Calculated properties

triclinic W2NbTaZr4C8 (space group P-1, triclinic) was studied in SevenNet-l3i5 (machine-learned potential), where its ΔEf equals -0.60 eV per atom.
Within PBE, Mg at the In position in ZB indium(III) arsenide (x_Mg = 12.5%) is found to have a cell length a of 6.150 angstrom, an average bond length at the dopant site (4 nearest neighbors) of 2.610 angstrom and a relative change in volume per atom of -1.156 %.
Within GFN1-xTB (tight binding), Ge5Si3C2 (space group Cm) is found to have a DOS within ~0.4 eV of EF of 0.103 states/eV per atom, a modulus of rigidity (Hill average) of 44.96 GPa, a Young's modulus (Voigt–Reuss–Hill average) of 115.6 GPa and a ν (Hill average) of 0.286.
A neutral Ga vacancy (site 1 of 3) in GaAlSb2 (space group Cm) (36-atom cell, from the pure elements) was studied in PBE (remark: doubtful: it includes the strain energy of another functional's geometry), where its ΔEf equals 1.54 eV.
Within PBE, a sheet of MnBr2 is found to have a conduction band minimum below the vacuum level of 4.43 eV.
Within PBE, the (001) monoclinic SnGeSi surface (space group C2/m, monoclinic) (10.6 Å film with H-terminated surfaces) is found to have a conduction band minimum below the vacuum level of 3.96 eV.
Within PBE, SnPbSi2Ge4 (space group I-4) is found to have a cell length a of 5.961 angstrom and a unit-cell edge length c of 11.79 angstrom.
hcp scandium (space group P63/mmc, hexagonal) was studied in PET-MAD-S 1.6 (machine-learned potential), where its volume per atom equals 25.2 A^3/atom. In the lab, it shows a volume of 25.00 Å³/atom (diffraction).
Within PBEsol, the (100) tetragonal WGeSi surface (space group I4mm, tetragonal) (d_slab = 8.1 Å) is found to have a work function Φ of 4.93 eV.
Within WC, the (100) orthorhombic CoFeB2 surface (space group Pmn21, orthorhombic) (d_slab = 4.5 Å) is found to have a work function Φ of 5.01 eV.
Within PBEsol, the (11-20) surface of CuFeSe2 (space group P3m1) (3.9 Å film) is found to have a DOS within ~0.2 eV of EF of 1.003 states/eV per atom, a spin polarization ratio near the Fermi energy of 1.17 % and a largest local magnetic moment (spin contribution) of 2.780 μ_B.
FeSi-type ruthenium monosilicide (space group P213, cubic) was studied in HSE06@PBE, where its computed largest spacing between adjacent energy levels near the Fermi level equals 0.785 eV and its computed E_LUMO − E_HOMO equals 0.785 eV. Experimentally, RuSi (P213) has a band gap of 0.31 eV (activated resistivity).
Within PET-MAD-S 1.6 (machine-learned potential), the (100) tetragonal SnRh2Ir surface (space group I4/mmm, tetragonal) (d_slab = 5.9 Å) is found to have a γ_surf of 1.85 J/m^2.
Within rev-vdW-DF2, a freestanding sheet of monoclinic NbScS4 (space group P2/m, monoclinic) (layer count 1) is found to have a DOS within ~0.2 eV of EF of 0.110 states/eV per atom.
wurtzite boron phosphide (space group P63mc, hexagonal) was studied in MACE-MPA-0 (machine-learned potential), where its volume per atom equals 11.8 A^3/atom. Experiment gives BP (F-43m) a volume of 11.68 Å³/atom (diffraction).
Within PBEsol, the (10-10) wurtzite indium(III) nitride surface (space group P63mc, hexagonal) (d_slab = 9.2 Å) is found to have a γ_surf of 1.34 J/m^2.